DFT results

We ran DFT-HSE06 on the (010) surface of InGa2P2Sb in Cm (6.2 Å film) and found that its calculated bandgap is 1.0 eV.

When Mg4Sn3 in Immm is calculated with MACE-MPA-0 (machine-learned potential), the incompressibility is 45 GPa.

We ran DFT-HSE06 on a (11-20) slab of La$_{2}$ZnCrO$_{6}$ (lanthanum zinc chromium oxide) in R-3, #148 (5.5 Å film) and found that its magnetic moment per atom is 0.2 μB/atom.

When Ni3CN in Cmcm is calculated with DFT-r2SCAN, the spectral reflectance at 589 nm is 61.53 %, the n(589 nm) is 3.443, the extinction coefficient κ (λ = 589 nm) is 4.007, the n(193 nm) is 1.723 and the extinction coefficient κ (λ = 193 nm) is 1.576.

When intermetallic YPt$_{5}$Al$_{2}$ in I4/mmm, #139 is calculated with HISS, the calculated bandgap is 0.0 eV.

We ran MACE-MPA-0 (machine-learned potential) on a (10-10) slab of Hg in P6$_{3}$/mmc, #194 (11.0 Å film) and found that its γ$_{surf}$ is 0.1 J/m^2.

When a (010)-oriented film of CdGeN$_{2}$ (about 14 Å thick (on the ordered crystal's own axes), with Hg for the outermost Cd) is calculated with DFT-r2SCAN, the EA is 4.8 eV.

When a (11-20) slab of KYO$_{2}$ (potassium yttrium oxide) in P6$_{3}$/mmc, #194 (3.4 Å film) is calculated with DFT-HSE06, the γ$_{surf}$ is 0.9 J/m^2.

When a (110) slab of Pb$_{2}$CdSeTe$_{2}$ in C2/m, #12 (8.3 Å film) is calculated with TPSS, the E$_{vac}$ − E$_{VBM}$ is 4.8 eV.

When a (0001) slab of hexagonal Tb$_{2}$O$_{3}$ (11.5 Å film) is calculated with SevenNet-0 (machine-learned potential), the γ$_{surf}$ is 0.8 J/m^2.

When rutile TiO$_{2}$ is calculated with rigid-ion Morse (force field), the average volume per atom is 10 A^3/atom. Experiment gives it a volume of 10.39 Å³/atom (300 K, diffraction).

When a neutral W-on-Mo antisite in TaWMo2 in P4/mmm (32-atom cell) is calculated with DFT-r2SCAN, the electronic DOS in a window of about ±0.4 eV centered on the Fermi energy is 0.443 states/eV per atom.